DFT results

When CsNaLi3Cl5 (Pm, No. 6) is calculated with r²SCAN, the largest squared coupling factor of the longitudinal thickness mode is 29.4 %, the maximum longitudinal piezoelectric stress coefficient is 0.68 C/m², the highest e31,f of a substrate-clamped film is 0.95 C/m², the (e31,f²/ε)_max is 9.7 GPa and the k²_max (thickness-shear mode) is 45.6 %. We ran r²SCAN on trigonal K3Na(SeO4)2 and found that its electronic part of the relative permittivity (εel) is 2.47. We ran r²SCAN on Cs2RbK(O2)2 (P-6m2, No. 187) and found that its computed E_gap is 2.01 eV. When orthorhombic ZnSnN2 (Pna2_1, No. 33) is calculated with r²SCAN, the density is 6.54 g/cc, the E_hull (compound itself excluded from the hull) is -71 meV/atom and the atomisation energy per atom is 3.67 eV/atom. When W2ReOs4BeB2 (P2/m, No. 10) is calculated with r²SCAN, the net magnetic moment μ is 0.00 Bohr magnetons per atom. When Hf2V2AlC2N (P6_3/mmc, No. 194) is calculated with r²SCAN, the spin polarization of the current (negative for minority spin) is 0.0 %, the minimum plasma frequency over all directions is 1.13 eV, the ωp (maximum over directions) is 1.36 eV, the resistivity–mean free path product is 56.0 10⁻¹⁶ Ω m², the ρλ figure of merit along the optimum axis is 49.9 10⁻¹⁶ Ω m² and the resistivity–mean free path product along the least favorable axis is 74.4 10⁻¹⁶ Ω m². We ran rev-vdW-DF2 on α-ZrNCl (Pmmn, No. 59) and found that its net magnetic moment μ is 0.00 Bohr magnetons per atom. We ran r²SCAN+rVV10 on Na2CaSiS4 (Pc, No. 7) and found that its bulk modulus B0 is 38 GPa. We ran r²SCAN on HfZrPdH2 (I4mm) and found that its mean atomic volume is 12.7 Å3/atom. Measurements on SrCO3 (Pnma) find a highest zone-centre phonon of 1546 cm⁻¹ (298 K, Raman spectroscopy). When SrCO3 (R3m) is calculated with PET-MAD, harmonic (on a structure that the potential relaxed and DFT didn't), the minimum optical mode frequency at Γ from a machine-learning force field (MLFF, imaginary modes negative) is 132 cm⁻¹, the highest Γ-point phonon frequency without LO-TO splitting (machine-learning potential) is 1411 cm⁻¹, the lowest cell-doubling zone-boundary phonon frequency (MLIP, imaginary modes shown as negative) is 78 cm⁻¹, the MLIP minimum phonon frequency ω_min (negative if imaginary, otherwise 0) is 0 cm⁻¹, the maximum phonon frequency (machine-learning potential) is 1510 cm⁻¹ and the average phonon frequency from a machine-learning interatomic potential is 512 cm⁻¹. We ran r²SCAN, from the Fermi surface on NaPd3 (R-3m, No. 166) and found that its average plasma frequency ωp is 4.16 eV. We ran r²SCAN, of the electrons alone on SbAsO3 (Cc, No. 9) and found that its birefringence Δn is 0.148 and its refractive index n is 2.018.